Computed values

With HSE06, we obtain for TiAl3-type TaPd₃ (biaxial ε_∥ = -1.5%, (001) plane) a DOS within ~0.2 eV of E_F of 0.257 states/eV per atom, an average electron speed at the Fermi level of 7.045 10⁵ m/s, a strain energy of 7.684 meV/atom and a ⟨σ_∥⟩ (tension positive) of -5.697 GPa.

With mBEEF, we obtain for Ir₄N (space group Pm3̄m, #221) (using the Co₄N cell parameters) a DOS within ~0.2 eV of E_F of 0.866 states/eV per atom.

With LDA, we obtain for HfAu (space group P4/nmm) a DOS within ~0.2 eV of E_F of 0.499 states/eV per atom and an average electron speed at the Fermi level of 5.094 10⁵ m/s.

With HISS, we obtain for BaCuPF (space group P4/nmm, #129) a DOS within ~0.2 eV of E_F of 0.289 states/eV per atom, an arithmetic mean of the Voigt and Reuss shear moduli of 35.32 GPa, a Hill Young's modulus E_H of 89.97 GPa, a stiffness matrix element C11 of 129.7 GPa, a stiffness matrix element C12 of 20.92 GPa and a stiffness matrix element C13 of 50.17 GPa.

With HISS, we obtain for ScMnRhPt (space group F4̄3m, #216) a DOS within ~0.2 eV of E_F of 0.195 states/eV per atom, a DOS spin polarization near E_F of 89.47 %, an arithmetic mean of the Voigt and Reuss shear moduli of 57.35 GPa, a Hill Young's modulus E_H of 153.1 GPa, a stiffness matrix element C11 of 187.9 GPa and a stiffness matrix element C12 of 137.4 GPa.

Calculations on NbPt₂Cu (space group Pmmm, #47) with optB88-vdW yield a DOS within ~0.2 eV of E_F of 0.556 states/eV per atom and an average electron speed at the Fermi level of 5.226 10⁵ m/s.

With GGA-PBEsol, we obtain for MgHfIrZn (space group F4̄3m, #216) a DOS within ~0.2 eV of E_F of 0.549 states/eV per atom, an average electron speed at the Fermi level of 4.873 10⁵ m/s, an arithmetic mean of the Voigt and Reuss shear moduli of 51.45 GPa, a Hill Young's modulus E_H of 138.0 GPa, a stiffness matrix element C11 of 177.7 GPa and a stiffness matrix element C12 of 128.2 GPa.

With SCAN, we obtain for ScNi₄Ga (space group F4̄3m, #216) a DOS within ~0.2 eV of E_F of 0.711 states/eV per atom.

Calculations on Ti₂W₂C₃ (space group C2/m, #12) with LDA yield a DOS within ~0.2 eV of E_F of 0.352 states/eV per atom.

Calculations on Sr₂NiCu (space group R3m, #160) (using the Sr₂AuCu cell parameters) with rSCAN yield a DOS within ~0.2 eV of E_F of 0.735 states/eV per atom.

With vdW-DF3-opt2, we obtain for TiSnO (space group P3m1, #156) a DOS within ~0.2 eV of E_F of 0.487 states/eV per atom and an average electron speed at the Fermi level of 3.965 10⁵ m/s.

Calculations on Nb₃Ni (space group Pm3̄n, #223) with LDA yield a DOS within ~0.2 eV of E_F of 1.117 states/eV per atom.

With HSEsol, we obtain for CaNiZn (space group Imma, #74) (using the CaNiAu cell parameters) a DOS within ~0.2 eV of E_F of 0.492 states/eV per atom.

With optB86b-vdW, we obtain for CuLa2N2 (space group I4/mmm) a DOS within ~0.2 eV of E_F of 0.371 states/eV per atom.

Calculations on V₃WRu₂ (space group P4/mmm, #123) with GGA-PBEsol yield a DOS within ~0.2 eV of E_F of 0.964 states/eV per atom, an arithmetic mean of the Voigt and Reuss shear moduli of 112.4 GPa, a Hill Young's modulus E_H of 296.2 GPa, a stiffness matrix element C11 of 434.5 GPa, a stiffness matrix element C12 of 199.6 GPa and a stiffness matrix element C13 of 182.3 GPa.

With r²SCAN, we obtain for Ga2NSb (space group Pmc21) (at 4 GPa) a DOS within ~0.2 eV of E_F of 0.166 states/eV per atom.

Experiment gives CoPt (P4/mmm) an ordered moment of 1.7 μB (for Co, on a powder). With r²SCAN, we obtain for L10 CoPt (-2% uniaxial deformation along [001]) a DOS within ~0.2 eV of E_F of 0.785 states/eV per atom, an average electron speed at the Fermi level of 4.417 10⁵ m/s, a DOS spin polarization near E_F of -63.82 %, a maximum spin magnetic moment on a single atom of 2.153 μ_B, a strain energy of 3.598 meV/atom and a σ (uniaxial, tension positive) of -4.275 GPa.

Calculations on IrRhCu₂ (space group P4mm, #99) with LDA yield a DOS within ~0.2 eV of E_F of 0.834 states/eV per atom and an average electron speed at the Fermi level of 3.187 10⁵ m/s.

In the lab, unstrained Ta (Im-3m) shows a plasma energy of 6.2 eV and a plasma energy of 7.2 eV (295 K, Drude fit). With GGA-PBEsol, we obtain for Ta (space group Im-3m) (-1.2% uniaxial strain along [111]) a DOS within ~0.2 eV of E_F of 1.328 states/eV per atom, an average electron speed at the Fermi level of 6.074 10⁵ m/s, a directionally averaged bare plasma frequency of 9.107 eV, an ab-plane unscreened plasma frequency of 9.106 eV, an intraband plasma frequency ω_p (E ∥ c) of 9.111 eV and a directionally averaged resistivity–mean free path product of 4.121 10⁻¹⁶ Ω m².

With TM, we obtain for Ba₂TaSnO₆ (space group P4/mmm, #123) (+0.75% uniaxial deformation along [110]) a DOS within ~0.2 eV of E_F of 0.108 states/eV per atom, a strain energy of 0.444 meV/atom and a σ (uniaxial, tension positive) of 1.543 GPa.

With GGA-PBEsol, we obtain for Hf₄CB₃ (space group P4/mmm, #123) a DOS within ~0.2 eV of E_F of 0.409 states/eV per atom, an arithmetic mean of the Voigt and Reuss shear moduli of 114.2 GPa, a Hill Young's modulus E_H of 286.2 GPa, a stiffness matrix element C11 of 334.1 GPa, a stiffness matrix element C12 of 171.2 GPa and a stiffness matrix element C13 of 70.30 GPa.

Calculations on MgSn₂Sb₂ (space group Cmc2₁, #36) with optB88-vdW yield a DOS within ~0.2 eV of E_F of 0.190 states/eV per atom.

Calculations on FeRh₂In (space group P4/mmm, #123) (-4.5% strain along the [100] axis, no transverse cell relaxation) with r2SCAN+rVV10 yield a DOS within ~0.2 eV of E_F of 0.488 states/eV per atom, an average electron speed at the Fermi level of 3.913 10⁵ m/s, a DOS spin polarization near E_F of -43.02 %, a maximum spin magnetic moment on a single atom of 3.424 μ_B, a strain energy of 24.09 meV/atom and a σ (uniaxial, tension positive) of -13.32 GPa.

Calculations on BaZnIn3 (space group I-4m2) with OFR2 yield a DOS within ~0.2 eV of E_F of 0.367 states/eV per atom.